Simulation summary

SnSiO4 in #5, at a pressure of 4 GPa by DFT (PBEsol) => volume 15 Å³ per atom
YZnSn in Ima2 by DFT (PBEsol) => volume 22 Å³ per atom
MgCd2ZnS4 in #6 by DFT (LDA) => volume 22 Å³ per atom
MgZnO2 in #8, biaxially strained by -1.5% in the (001) plane by PET-OMAD-S+D3(BJ) (machine-learned potential) => volume 11 Å³ per atom
w-BN in #186, biaxially strained by +1.5% in the (10-10) plane by PET-OMat-S (machine-learned potential) => volume 6 Å³ per atom; vs experimental value: unstrained BN (F-43m): volume = 5.91 Å³/atom (diffraction)
β-GaS, initial space group P63/mmc by optB88-vdW => volume 22 Å³ per atom; vs experimental value: volume = 21.57 Å³/atom (diffraction)
cubic perovskite SrNbO3 in Pm-3m, -1% biaxial strain in the (001) plane by WC => volume 13 Å³ per atom; vs experimental value: unstrained SrNbO3 (Pnma): volume = 13.07 Å³/atom (diffraction)
MgB2C2 in #164 by PET-OMAD-S (machine-learned potential) => volume 7 Å³ per atom
AgAlPt3O8 in R3m, -2% biaxial strain in the (0001) plane by DFT (PBEsol) => volume 12 Å³ per atom
MoO3 in #63, -1.2% [001] uniaxial strain by rev-vdW-DF2 => volume 13 Å³ per atom; vs experimental value: unstrained MoO3 (Pnma): volume = 12.69 Å³/atom (diffraction)
Sb2O3 in P-3m1 by r2SCAN+D3(BJ) => volume 14 Å³ per atom; vs experimental value: Sb2O3 (Fd-3m): volume = 17.10 Å³/atom (diffraction)
InBNP in P3m1 by SevenNet-0 (machine-learned potential) => volume 14 Å³ per atom
cubic double perovskite Sr2ZnWO6 by DFT (PBEsol) => volume 12 Å³ per atom; vs experimental value: volume = 12.59 Å³/atom (diffraction)
Sc6Al2CN in #225 by DFT (r2SCAN) => volume 18 Å³ per atom
Y2InGa3N6 in #157, biaxially strained by -2% in the (0001) plane by PET-MAD-S 1.6 (machine-learned potential) => volume 14 Å³ per atom
HfTiMo2 in #10, at a pressure of 1.5 GPa by BLYP => volume 18 Å³ per atom
YScInAlO6 in #146, -1.5% [1-100] uniaxial strain by DFT (PBE) => volume 12 Å³ per atom
MgSnO3 in Pm-3m by CHGNet 0.3.0 (machine-learned potential) => volume 13 Å³ per atom
MoSTe in #186 by PBE+D3(BJ) => volume 20 Å³ per atom
Fe3Co2Ni7 in #25, biaxially strained by +3.6% in the (001) plane by MACE-MPA-0 (machine-learned potential) => volume 12 Å³ per atom
CdZnO2 in #156 by DFT (LDA) => volume 13 Å³ per atom
Ag2CuIn in #156, biaxially strained by -1.5% in the (0001) plane by PET-MAD-S 1.6 (machine-learned potential) => volume 17 Å³ per atom
Cs2NaBiI6 in #139 by PBE+D3 => volume 48 Å³ per atom
MnAl in Pm-3m by DFT (LDA) => volume 12 Å³ per atom